DFT results

According to r2SCAN meta-GGA, Mg₄GeSiO₈ in #156 (+0.8% uniaxial strain along [0001]) has a volume per atom of 10.7 Å³/atom. According to PET-OMAD-S (machine-learned potential), SnMg₄GeSi₂N₈ in #1 has a volume per atom of 11.7 Å³/atom. At the PET-OMat-S (machine-learned potential) level, B20 MnSi in P213 (+2% uniaxial strain along [110]) shows a volume per atom of 11.7 Å³/atom. In the lab, unstrained MnSi (P213) shows a volume of 11.82 Å³/atom (diffraction). At the PET-OMat-S (machine-learned potential) level, AlMn₂Sb in #4 (-0.8% biaxial strain in the (100) plane) shows a volume per atom of 15.5 Å³/atom. According to DFT (PBEsol), rocksalt GeS in #225 has a volume per atom of 19.0 Å³/atom. Experiment gives GeS (Pnma) a volume of 20.54 Å³/atom (diffraction). At the DFT (PBEsol) level, MnV in Pm-3m shows a volume per atom of 11.4 Å³/atom. Experiment gives it a volume of 12.19 Å³/atom (diffraction). At the MACE-MPA-0 (machine-learned potential) level, beta-pyrochlore Os₂CsO₆ shows a volume per atom of 15.1 Å³/atom. At the SevenNet-l3i5 (machine-learned potential) level, Ga₃InO₆ in #8 shows a volume per atom of 11.9 Å³/atom.